Computed values

At the HSE06@PBE level, SnO2 (P63mc) shows a calculated band gap of 3.37 eV. As measured, SnO2 (phase not stated) has a band gap of 3.6 eV (bulk, approximate).
According to PBE+D3(BJ), a 2D slab of ordered Hf0.5Zr0.5S2 (P2/m) (2L) has a calculated band gap of 1.02 eV.
At the DFT-PBEsol level, CuSbS2 (Pnma) shows a calculated band gap of 0.62 eV. Measurements on CuSbS2 (Pnma) find a band gap of 1.5 eV (direct, p-type).
At the HSE06@PBE level, the (11-20) surface of BaSrNF (R3m) (5.8 Å film) shows a calculated band gap of 1.21 eV.
According to GW (G₀W₀@PBE), ordered AlSb0.25As0.5P0.25 (P-42m) has a calculated band gap of 1.16 eV.
At the WC level, wurtzite HgS (P63mc) shows a calculated band gap of 0.00 eV. As measured, HgS (phase not stated) has a band gap of 2.0 eV (pigment vermilion).
According to DFT (LDA), AlGa2BP4 (P-42m) has a calculated band gap of 1.03 eV.
At the RPBE level, a (010) slab of InAlO3 (Cc) (slab thickness = 12.1 Å) shows a calculated band gap of 2.23 eV.
According to rVV10, a 2D slab of ordered Bi2S1.5Se1.5 has a calculated band gap of 1.00 eV.
According to HSE03, a 2D slab of ordered Hf0.5Zr0.5S3 has a calculated band gap of 1.73 eV.
At the DFT-PBE level, a (11-20) slab of Al3Sb2As (P3m1) (slab thickness = 4.3 Å) shows a calculated band gap of 1.60 eV.
At the DFT-r2SCAN level, InGaS3 (Cm) shows a calculated band gap of 1.32 eV. Experimentally, InGaS3 (P61) has a band gap of 2.73 eV (imaging spectroscopic ellipsometry).